Simulation summary

| crystal | space group | system | method | remark | result | experimental value |
|---|---|---|---|---|---|---|
| NiAu2Zn | P4/mmm | - | HSE06 | doubtful | density of states within about 0.4 eV of the Fermi level 0.230 states/eV per atom | - |
| tetragonal Ta-Pt-Ga compound TaPt6Ga | P4/mmm | neutral V(Pt) defect (next to 4 Ga and 8 Pt), 32-site supercell | r²SCAN | - | density of states within about 0.4 eV of the Fermi level 0.303 states/eV per atom | - |
| orthorhombic Sr-Pt-Ga compound Sr4Pt3Ga | Pmm2 | - | r²SCAN | - | density of states within about 0.4 eV of the Fermi level 0.393 states/eV per atom | - |
| B1 CdSe | - | Zn(Cd) defect, substitution level 1/16 | HSE06 | - | density of states within about 0.4 eV of the Fermi level 0.089 states/eV per atom | - |
| orthorhombic rubidium platinum sulfide Rb2Pt3S4 | Fmmm | (1 1 0)-oriented surface, 5.5 Å thin film | HISS+SOC | - | computed smallest direct gap 1.345 eV | - |
| orthorhombic GeO2 | Pna21 | (0 1 0)-oriented surface, 14.3 Å thin film | HSE06 | - | mean distance to the nearest neighbour 1.719 Å; distance between the film's outermost nuclei 13.61 Å; shortest distance between two atoms 1.619 Å | - |
| α-AgVO3 | C2/c | (001) surface, 10.6 Å film | HSE06 | - | electron affinity 4.46 eV | - |
| BeZnS2 | - | (010) film, about 7 Å thick ({110} on the underlying cubic axes) | PBEsol | - | ionization potential 6.30 eV | - |
| tetragonal yttrium antimonide Y2Sb | I4/mmm | Si(Sb) defect, substitution level 1/10 | r2SCAN+D3(BJ)-ATM+SOC | doubtful: it includes the strain energy of another functional's geometry | substitution energy 1.03 eV | - |
| Al3GaIn4S6Se2 | - | isolated sheet | PBEsol+D3 | - | hole mass (harmonic mean over directions) 3.295 m_e | - |
| monoclinic Ag3SbTe4 | C2/m | Po(Te) defect (next to 4 Ag and 2 Sb), substitution level 1/12 | r²SCAN | - | substitution energy 0.18 eV | - |
| orthorhombic zirconium vanadium nitride ZrV2N4 | Cmcm | - | r²SCAN | - | density 6.112 g/cm³; mean distance to the nearest neighbour 2.002 Å; lattice constant a 2.938 Å; lattice constant b 9.448 Å; lattice constant c 9.755 Å; mean distance from V to its 6 nearest neighbours 2.009 Å | - |
| YCu3P2 | C2/m | - | PBEsol | - | volume 14.4 Å³ per atom | - |
| Y2Cu2Ga | Cmmm | (110) surface, 3.9 Å film | optPBE-vdW | - | density of states within about 0.2 eV of the Fermi level 1.031 states/eV per atom | - |
| orthorhombic CCsNSe | Pnma | - | HSE06 | - | computed band gap 4.81 eV | - |
| rhombohedral yttrium scandium oxide YScO3 | R-3 | (10-11)-oriented surface, 9.1 Å thin film | HSE03+SOC | - | ionization potential 5.29 eV | - |
| orthorhombic Mn-Al compound MnAl | Pmma | (1 0 0)-oriented surface, 8.5 Å thin film | PET-OMat-S (machine-learned potential) | - | surface energy 1.59 J/m² | - |
| PrRuGe | P4/nmm | - | PBEsol | - | energy of formation -0.65 eV per atom | - |
| triclinic bismuth sulfide Bi2S3 | P-1 | neutral V(Bi) defect (site 1 of 3), supercell size: 30 atoms, chemical potential limit: Bi-rich | r²SCAN | - | defect formation energy 2.89 eV | - |
| triclinic BrCClY2 | P1 | - | PET-MAD-S 1.6+D3(BJ) (machine-learned potential) | - | volume 22.9 Å³ per atom | - |
| cubic zinc nickel selenide Zn5NiSe8 | F-43m | - | TM | - | computed band gap 0.00 eV | - |
| tetragonal calcium platinum tin silicide Ca2Pt4SnSi3 | P-4m2 | neutral V(Ca) defect, 30-site supercell | MVS | - | density of states within about 0.4 eV of the Fermi level 0.430 states/eV per atom | - |
| monoclinic CoMo4NbTa2W | Cm | - | PBEsol | - | energy of formation -0.04 eV per atom | - |
| tetragonal AsF5Fr2O | I4mm | neutral V(Fr) defect, supercell size: 36 atoms, reference: pure elements | r²SCAN | - | defect formation energy 5.51 eV | - |
| monoclinic rubidium titanium selenide RbTiSe2 | C2/c | (0 0 1)-oriented surface, 11.0 Å thin film | HSE03 | - | computed band gap 0.81 eV | - |
| orthorhombic Pd-Au-In compound PdAu5In2 | Pbam | neutral V(Pd) defect, 32-site supercell | r²SCAN | - | mean outward shift of the defect site's first shell of neighbours -0.040 Å; largest shift of a host atom 0.098 Å | - |
| monoclinic B3C4Lu4 | P2/m | neutral V(C) defect (site 1 of 2), 44-site supercell | PBEsol | - | mean outward shift of the defect site's first shell of neighbours 0.063 Å; largest shift of a host atom 0.240 Å | - |
| cubic Cd-Gd-Pd compound CdGdPd2 | Fm-3m | - | MACE-MPA-0 (machine-learned potential) | - | volume 20.0 Å³ per atom | - |
| Eu5Pd2 | C2/c | (001) surface, 7.6 Å film | r²SCAN | - | density of states within about 0.2 eV of the Fermi level 1.231 states/eV per atom; spin polarisation near the Fermi level 45.29 %; largest spin moment on one atom 6.664 μB | - |
| Cd5Se3Te2 | I-4m2 | - | LDA | - | computed widest gap near the Fermi level 0.380 eV; computed gap between filled and empty levels 0.380 eV | CdSe0.6Te0.4 (hexagonal, P63mc): band gap 1.55 eV (film, optical absorption) |
| tetragonal Ba-Sr-Zn compound BaSr2Zn | P4/mmm | (1 1 0)-oriented surface, 8.4 Å thin film | optB88-vdW | doubtful | density of states within about 0.2 eV of the Fermi level 0.982 states/eV per atom | - |
| Ti4W | P21/m | (010) surface, 9.1 Å film | rev-vdW-DF2 | doubtful: it includes the strain energy of another functional's geometry | surface energy 2.16 J/m² | - |